Calculations on GaCr3N [#63] (constrained to the Ti3GaN lattice) with r2SCAN meta-GGA yield a magnetic moment per atom of 1.85 μB/atom.
With r2SCAN meta-GGA, we obtain for D8m pentatungsten trisilicide (under biaxial strain of +1.6% in the (110) plane, other dimensions fixed) an avg. NN distance r_NN of 2.540 angstrom, a minimum distance from W to its nearest neighbors of 2.506 angstrom and a largest W–ligand distance in the first coordination shell of 3.264 angstrom.
Calculations on Ga2ZnAg [#63] with DFT (PBEsol) yield a formation energy of 0.05 eV per atom.
Calculations on C7H5Br2NO2 [#2] (under uniaxial strain of +2% in the [010] direction) with rVV10 yield a theoretical E_gap of 2.58 eV.
With DFT-LDA, we obtain for 1T-titanium diselenide (under uniaxial strain of +1.5% in the [1-100] direction) a reflectance R at λ = 589 nm of 30.29 %, a refractive index at 589 nm of 2.265, an extinction coefficient at 589 nm of 1.528, a refractive index at 193 nm of 0.999 and an extinction coefficient at 193 nm of 1.381. In experiments on unstrained TiSe2 (P-3m1), the refractive index is 5.92.
Calculations on GaIn6ScN8 [#156] with DFT (PBEsol) (remark: doubtful: the gap is so narrow that the bands may be inverted) yield a harmonic mean of the directional hole effective masses of 0.184 m0.
With r2SCAN meta-GGA, we obtain for hexagonal tricobalt nitride (under biaxial strain of +1.6% in the (10-10) plane, other dimensions fixed) a magnetic moment per atom of 0.95 μB/atom.
Calculations on 1T-tantalum disulfide [#164] (under uniaxial strain of +2% in the [11-20] direction) with rev-vdW-DF2 yield a cell volume per atom of 19.3 Å3/atom. In experiments on unstrained TaS2 (Fmm2), the volume is 35.06 Å³/atom (diffraction).
With HSE06 hybrid DFT, we obtain for TaFeNi2 [P4/mmm] (remark: doubtful: the cell isn't fully relaxed) a theoretical E_gap of 0.00 eV.
With HSE06+D3, we obtain for C4H4Cl2HgN2O [#14] (under an applied pressure of 3 GPa) an electron effective mass m* of 1.58 m0.
With r2SCAN meta-GGA, we obtain for AuAgCs2Te2 [#187] a cell volume per atom of 37.3 Å3/atom.
With r2SCAN meta-GGA, we obtain for ZnYSbO [#129] a cell volume per atom of 19.5 Å3/atom.
With HSE06 hybrid DFT, we obtain for GaNF [C2/m] an electron effective mass m* of 0.77 m0.
Calculations on Hf2TiS5Se [P3m1] (on the lattice of Hf2SnS5Se) with MN15-L yield a theoretical lowest direct bandgap of 0.548 eV.
Calculations on Al5Rh2Ti [#8] with r2SCAN+D3(BJ) yield a theoretical E_gap of 0.00 eV.
With PET-OMat-S (machine-learned potential), we obtain for cobalt (Co) [#223] a cell volume per atom of 11.0 Å3/atom. In the lab, Co (Fm-3m) shows a volume of 11.13 Å³/atom (diffraction).
With r2SCAN meta-GGA, we obtain for W2Al2O7 [#12] a formation energy of -2.13 eV per atom.
With PBEsol+DMFT, we obtain for ordered MnS0.5Te0.5 [#122] (remark: not the ground state) a long-time d-shell moment in the paramagnet (maximum over sites) of 4.801 μ_B and a maximum instantaneous local moment of a d shell of 4.821 μ_B.
Calculations on CoIn2 [Fddd] (+0.75% uniaxial strain along [001]) with r2SCAN meta-GGA yield a largest Co–ligand distance in the first coordination shell of 2.745 angstrom and an average transverse strain of -0.178 %.
Calculations on 6H-SiC [P63mc] (+5.4% shear strain between [11-20] and [1-100]) with GFN1-xTB (tight binding) yield an electron effective mass m* of 0.60 m0. In the lab, unstrained SiC (6H, P63mc) shows an electron mass of 0.69 m_e.
With PBEsol+DMFT, we obtain for Ga5Ni2Ba [#71] a long-time d-shell moment in the paramagnet (maximum over sites) of 0.019 μ_B, a maximum instantaneous local moment of a d shell of 0.971 μ_B and a mass enhancement m*/m of 1.084.
With HSE06+BSE, we obtain for barium magnesium fluoride (BaMgF4) [#63] (under uniaxial strain of +1% in the [010] direction) a binding energy E_bind of the lowest momentum-direct exciton of 1.423 eV, an E_X (lowest bright state) of 7.888 eV and a refractive index at 589 nm including excitonic effects of 1.538. Experiment gives unstrained BaMgF4 (Cmc21) a refractive index of 1.458 (at 1064 nm, along c).
Calculations on Al5Mo [#167] with AM05 yield a D(E) averaged from about 0.4 eV below to about 0.4 eV above E_F of 0.270 states/eV per atom.
With HSE06 hybrid DFT, we obtain for NiV [#123] (remark: doubtful: it includes the strain energy of another functional's geometry) a formation energy of -0.12 eV per atom.